When K2ClBr (#123) is calculated with r2SCAN meta-GGA, the ΔE relative to the C2/m configuration is 4.917 meV atom⁻¹. When ScNbGe4 (I422) is calculated with revTPSS, the calculated band gap Eg is 0.00 eV. When ZnTe (F-43m) is measured, the band gap is 2.2 eV (cubic, 298 K). When zinc-blende ZnTe is calculated with r2SCANh, the calculated band gap Eg is 2.46 eV. When SiS2 (#14) (biaxial ε∥ = +0.5%, (100) plane) is calculated with revPBE+D3(BJ), the lowest optical phonon frequency at Γ (imaginary shown as negative) is 92.49 cm^-1. When Sr2TiSnO6 (Pmm2) (on the lattice of Ba2TiSnO6) is calculated with HSE06 hybrid DFT, the calculated smallest direct gap is 4.285 eV. Experiment gives AgCuO2 (C2/m) a = 6.062, b = 2.802, c = 5.859 Å (powder X-ray diffraction, on the paper's own axes). We ran GGA-PBE on AgCuO2 (#12) (biaxial ε∥ = -1%, (001) plane) and found that its b is 2.793 Å, its lattice parameter c is 5.995 Å, its density ρ is 6.526 g cm⁻³, its ⟨dNN⟩ is 1.934 Å, its shortest O nearest-neighbour distance is 1.868 Å and its maximum distance from O to its first-shell neighbors is 1.868 Å. When In2PAs (#115) (under 2 GPa pressure) is calculated with GGA-PBE, the lowest optical phonon frequency at Γ (imaginary shown as negative) is 63.50 cm^-1. We ran MACE-MPA-0 (machine-learned potential) on Ba2BiTaS6 (#225) (remark: without LO-TO splitting) and found that its highest Γ-point phonon frequency is 399 cm^-1. We ran GGA-PBEsol on Al5Co2MnPtCu (#6) and found that its density ρ is 7.609 g cm⁻³, its ⟨dNN⟩ is 2.481 Å, its a-axis length is 6.484 Å, its b is 2.873 Å, its lattice parameter c is 6.638 Å and its β (conventional cell) is 91.70 °. When W2Mo2Se7Te (#156) (biaxial ε∥ = +3%, (0001) plane) is calculated with PBE+D3(BJ), the out-of-plane strain normal to (0001) is -1.167 %. We ran HSE06 hybrid DFT on PbTiO2S (Pmm2) (at 9 GPa) and found that its calculated smallest direct gap is 0.861 eV. When FeCoPtNi (#47) (-1.5% uniaxial deformation along [010], cell otherwise fixed) is calculated with EAM (force field), the E_strained − E_unstrained is 1.791 meV atom⁻¹ and the stress along the uniaxial loading direction (positive for tension) is -3.292 GPa. When In4AlGa3N7Sb (#6) is calculated with DFT-LDA, the calculated band gap Eg is 0.00 eV. When WMo3Te8 (#44) is calculated with rev-vdW-DF2, the calculated band gap Eg is 0.72 eV. We ran RPBE on InAuO (#123) (remark: doubtful: the cell is unstable against strain in DFT) and found that its C11 is 61.82 GPa, its C12 is 63.94 GPa, its C13 is 64.87 GPa, its C33 is 120.4 GPa and its C44 is -1.87 GPa. We ran PBE+D3(BJ) on CdZnSSe (#156) (under 6 GPa pressure) and found that its V/N is 21.8 Å^3/atom. In experiments on Si0.5Ge0.5 (alloy, amorphous), the optical gap is 1.45 eV (film, hydrogenated a-Si,Ge:H, about 50 at.% Ge, glow discharge, Tauc plot). We ran HSE06@PBE on SiGe (P3m1) (remark: doubtful: the k-points may have missed a band edge, or a crossing of bands) and found that its calculated band gap Eg is 0.89 eV. Experimentally, GaN (P63mc) has a band gap of 3.34 eV. When wurtzite GaN (#186) is calculated with HSE06@PBE, the calculated smallest direct gap is 3.207 eV. We ran GGA-PBE on ZrHfSi2 (#47) and found that its V/N is 18.0 Å^3/atom. Experimentally, AlSb (F-43m) has a smallest direct gap of 2.22 eV (300 K, optical). When zinc-blende AlSb is calculated with PBE0, the calculated smallest direct gap is 2.906 eV. We ran GFN1-xTB (tight binding) on W2S3Se (P3m1) (-0.5% biaxial strain in the (0001) plane) and found that its E_strained − E_unstrained is 0.631 meV atom⁻¹ and its avg. in-plane stress (+ = tension) is -1.164 GPa. We ran GW (G0W0 from PBEsol) on RbPbI2Br (#47) and found that its calculated smallest direct gap is 3.040 eV. We ran MACE-MPA-0+D3(BJ) (machine-learned potential) on Hf2TiSnS8 (#8) (biaxial ε∥ = +3%, (100) plane) and found that its V/N is 21.8 Å^3/atom. We ran PW91 on Ca2RuNbO6 (#123) and found that its density of states within about 0.2 eV of the Fermi energy is 0.236 states/eV per atom and its max. atomic spin moment ms is 0.843 Bohr magnetons. When an isolated sheet of ZrHfS2Se2 (lattice parameters set to ZrPtS2Se2 values) is calculated with GGA-PBE, the ⟨dNN⟩ is 2.564 Å, the thickness between the outermost atoms is 3.331 Å and the average Hf-site bond length (6 nearest neighbors) is 2.599 Å. We ran GGA-PBEsol on HfO2 (Pca21) (at 10 GPa) and found that its hole conductivity effective mass (directional harmonic mean) is 1.931 m_0. Measurements on unstrained Ca2ZnN2 (I4/mmm) find a = 3.583, c = 12.658 Å. We ran GGA-PBEsol on Ca2ZnN2 (I4/mmm) (+2.4% biaxial strain in the (001) plane) and found that its a-axis length is 3.635 Å, its lattice parameter c is 12.36 Å, its density ρ is 3.529 g cm⁻³, its ⟨dNN⟩ is 2.029 Å, its shortest Ca nearest-neighbour distance is 2.341 Å and its maximum distance from Ca to its first-shell neighbors is 2.578 Å. We ran MACE-MPA-0+D3(BJ) (machine-learned potential) on MgPbO2 (Amm2) and found that its V/N is 14.4 Å^3/atom. We ran PET-OMAD-S (machine-learned potential) on MgZnSn2O6 (R3) (at 6 GPa) and found that its V/N is 11.0 Å^3/atom. When Si2GeO6 (C222) is calculated with r2SCAN meta-GGA, the maximum distance from Ge to its first-shell neighbors is 1.727 Å. When InS (#194) is calculated with DFT-LDA, the C33 is 44.11 GPa, the C44 is 11.04 GPa and the ν_VRH is 0.279. When YTaO4 (phase not stated) is measured, the optical gap is 5.1 eV (undoped, absorption and luminescence spectra). We ran GW (G0W0 from PBE) on YTaO4 (P-4m2) and found that its calculated band gap Eg is 3.84 eV.